antiperovskite Fe3RhN (Pm-3m): calculated and measured properties

### Net moment
| source | value | notes |
|---|---|---|
| experiment | 1.66 μB/atom | from the saturation magnetisation |
| GGA-PBEsol | 1.596 μB/atom | calculated |
| GGA-PBE | 1.752 μB/atom | calculated |
| revTPSS | 1.779 μB/atom | calculated |
| r2SCAN+rVV10 | 1.916 μB/atom | calculated |
| LDA (VWN) | 1.625 μB/atom | calculated |
| revPBE | 1.812 μB/atom | calculated |
| HSEsol | 2 μB/atom | calculated |
| DFT-LDA | 1.609 μB/atom | calculated |
| r²SCAN | 1.922 μB/atom | calculated |